Computed values

FeOF (#31), -3.6% biaxial strain in the (001) plane by DFT (PBEsol) → volume 10.4 Å^3/atom
ordered Cd₀.₅Zn₀.₅Te (#160), at 1 GPa by bond-order (force field) → volume 29.9 Å^3/atom
Al₄Ni (#139) by DFT (PBEsol) → volume 14.4 Å^3/atom
In₂EuAs₂ (#194), +1% uniaxial strain along [1-100] by DFT (PBEsol) → volume 27.0 Å^3/atom; vs measured: unstrained In2EuAs2 (P63/mmc): volume 27.42 Å³/atom (90 K, diffraction)
SnGeTe2 (C2/m), -1.5% biaxial strain in the (100) plane by r2SCAN meta-GGA → volume 29.2 Å^3/atom
RuSi (#225) by SCAN → volume 14.0 Å^3/atom
Cd2Bi (P63/mmc) by PET-OMAD-S (machine-learned potential) → volume 25.0 Å^3/atom
Mg₃Sb₂ (#224) by SevenNet-l3i5 (machine-learned potential) → volume 29.9 Å^3/atom; vs measured: Mg3Sb2 (P-3m1): volume 26.18 Å³/atom (diffraction)
Ga₂In₂As₃Sb (#6) by DFT (PBEsol) → volume 26.7 Å^3/atom
ordered Si₂.₇₅Ge₀.₂₅N₄ (#1), -2% uniaxial strain along [001] by r2SCAN meta-GGA → volume 10.5 Å^3/atom
ordered ZnS₀.₅Se₀.₅ (#123) by PET-OMAD-S (machine-learned potential) → volume 17.1 Å^3/atom
cubic perovskite CaCsF₃ by DFT (PBE) → volume 19.3 Å^3/atom
Cu2InAlS4 (I-4) by DFT (PBEsol) → volume 19.4 Å^3/atom
CuNaSe (#129), -1.2% uniaxial strain along [110] by DFT (PBEsol) → volume 18.3 Å^3/atom; vs measured: unstrained CuNaSe (P4/nmm): volume 19.11 Å³/atom (diffraction)
In₂Pb₃O₅F₂ (#139) by DFT (PBE) → volume 16.6 Å^3/atom
ordered Ga₀.₅Al₀.₅Sb (#115) by DFT (PBE) → volume 30.3 Å^3/atom
Li₈GeO₆ (#148), +1.6% biaxial strain in the (0001) plane by rigid-ion Morse (force field) → volume 8.5 Å^3/atom; vs measured: unstrained Li8GeO6 (P63cm): volume 9.37 Å³/atom (diffraction)
tetragonal CsAuI3 (I4/mmm) by MACE-MPA-0 (machine-learned potential) → volume 45.7 Å^3/atom; vs measured: volume 41.49 Å³/atom (297 K, diffraction)
ordered Ge₀.₅Si₀.₅O₂ (#65), at 1.5 GPa by PBEsol+D3 → volume 8.6 Å^3/atom
WNbS₂Se₂ (#156), -2.4% biaxial strain in the (0001) plane by GFN1-xTB (tight binding) → volume 16.6 Å^3/atom
hcp Sc by DFT (PBEsol) → volume 23.6 Å^3/atom; vs measured: volume 24.97 Å³/atom (diffraction)
Pt5Co4Pd (P4/m) by EAM (force field) → volume 13.2 Å^3/atom
RbK₂SbCl₆ (#225) by DFT (PBEsol) → volume 36.1 Å^3/atom
Pd₂BaPSb (#99) by DFT (PBE) → volume 23.9 Å^3/atom
MoNbN₂ (#164) by PET-MAD-S 1.6 (machine-learned potential) → volume 10.4 Å^3/atom
ordered AlP₀.₅As₀.₅ (#115) by PBE+D3 → volume 21.8 Å^3/atom
HfLi₂TeO₆ (#146) by revTPSS → volume 10.6 Å^3/atom
double perovskite MoCoBa₂O₆, at 5 GPa by DFT (PBEsol) → volume 12.4 Å^3/atom; vs measured: MoCoBa2O6 (Fm-3m) at ambient pressure: volume 13.22 Å³/atom (diffraction)
ordered W₀.₇₅Mo₀.₂₅O₃ (#75), -1% biaxial strain in the (001) plane by r2SCAN+rVV10 → volume 13.1 Å^3/atom
ScGe2NbO8 (I-4), -1% uniaxial strain along [001] by MACE-MPA-0 (machine-learned potential) → volume 10.3 Å^3/atom
pyrochlore Nb₂Pb₂O₇, -2.4% biaxial strain in the (001) plane by PET-OMAD-S (machine-learned potential) → volume 13.6 Å^3/atom
MoW₂Si₆ (#21) by DFT (PBE) → volume 13.6 Å^3/atom